First-principles data

compound & symmetry & case & method & remark & result & experimental value \\
\hline
Al$_3$InP$_2$As$_2$ & No. 8 & - & PBEsol & - & calculated smallest direct gap 1.712 eV & - \\
Al$_3$P$_2$Sb & No. 119 & - & HSEsol & - & calculated smallest direct gap 1.815 eV & - \\
MgHg$_2$SeTe$_2$ & No. 44 & pressurized to 3 GPa & PBEsol & doubtful: the gap is so narrow that the bands may be crossed or inverted & calculated smallest direct gap 0.096 eV & - \\
scheelite-type MoCaO$_4$ & - & - & r²SCAN & - & calculated smallest direct gap 3.805 eV & band gap 3.87 eV (powder, optical band gap) \\
Al$_2$GaB$_2$As$_5$ & No. 160 & - & PBE0-1/3 & - & calculated smallest direct gap 2.352 eV & - \\
ZnSrOS & No. 186 & - & HSE06 & - & calculated smallest direct gap 3.815 eV & - \\
Pb$_3$CdS$_4$ & No. 160 & pressurized to 0.5 GPa & HSE12 & - & calculated smallest direct gap 2.229 eV & - \\
Na2CuAsS4 & I-42m & - & HSEsol & - & calculated smallest direct gap 1.999 eV; hole mass (harmonic mean over directions) 1.586 m_e & - \\
GaIn$_2$Na$_3$O$_6$ & No. 162 & uniaxial strain ε = +1% along [0001] & evGW0@r²SCAN & - & calculated smallest direct gap 4.244 eV & - \\
GaN & No. 160 & (0001)-plane biaxial strain: +0.8% & r²SCAN & - & calculated smallest direct gap 2.125 eV & unstrained GaN (wurtzite, P63mc): band gap 3.39 eV (298 K) \\
Pb4CdSTe4 & R-3m & at 8 GPa & CAM-B3LYP & - & calculated smallest direct gap 3.010 eV & - \\
cubic Mg$_2$Si & - & (110)-plane biaxial strain: +1% & HSE06 & - & calculated smallest direct gap 2.445 eV & unstrained Mg2Si (Fm-3m): smallest direct gap 2.17 eV \\